Simulation summary

r2SCAN predicts that the (001) surface of Pt2Cu (I4/mmm) (11.2 Å film) has a calculated electronic band gap of 0.0 eV.

r2SCAN predicts that Fe substituting for Ru in La5Ru3Al2 (I213) (1 in 12) has a substitutional energy of 1.6 eV.

r2SCAN gives a neutral Pd vacancy in Y7Pd2Se2 (Imm2) (33-atom cell) an average outward movement of the atoms coordinating the defect site of -0.044 Å and a max. displacement of host atoms of 0.147 Å.

HSE06 predicts that Ir4Sb4TeS3 (R3) has a calculated electronic band gap of 1.8 eV.

PBEsol gives tetragonal Sr2AgCu3Sb4 (P-4m2, #115) an electronic DOS in a window of about ±0.4 eV centered on the Fermi energy of 0.310 states/eV per atom.

PET-OMAD-S (machine-learned potential) gives orthorhombic Pd2Au2Zn (Fmmm, #69) a Voigt–Reuss–Hill shear modulus of 44.03 GPa, an E_Hill of 121.4 GPa, an elastic stiffness c11 of 211.9 GPa, an elastic stiffness c12 of 131.3 GPa, an elastic stiffness c13 of 155.5 GPa and an elastic stiffness c33 of 193.9 GPa.

r2SCANh predicts that FeAlO4 (I41md) (remark: not the ground state) has a calculated largest Eg near the Fermi energy of 0.641 eV, a calculated E_gap (HOMO-LUMO) of 0.641 eV and a highest spin magnetic moment among all atomic sites of 2.398 μ_B.

r2SCAN+rVV10+SOC predicts that orthorhombic Pt2Cu5Ge (Pbam, #55) has a calculated electronic band gap of 0.0 eV.

rMS-RPBEl gives a neutral Ta-on-V antisite (5-fold site) in Ta3V7Ge6 (P-62m) (32-atom cell, from the pure elements) (remark: doubtful: it includes the strain energy of another functional's geometry) a formation energy of -0.1 eV.

rev-vdW-DF2 gives a neutral P-on-As antisite defect (P_As) in monoclinic Y4AsP2 (P2_1/m, #11) (28-atom cell, from the pure elements) (remark: doubtful: it includes the strain energy of another functional's geometry) a formation energy of 0.0 eV.

Experimentally, Sb2SSe2 (alloy, Pnma) has a band gap of 1.25 eV (nanostructure, optical absorption). r2SCAN+D3(BJ) gives a sheet of rhombohedral Sb2SSe2 (R-3m, #166) (1 layer) a calculated electronic band gap of 0.8 eV.

HSE06 gives Si substituting for Ge in TiGeO4 (P21212) (1 in 8) (remark: doubtful: the cell isn't fully relaxed) a calculated largest Eg near the Fermi energy of 3.816 eV and a calculated E_gap (HOMO-LUMO) of 3.816 eV.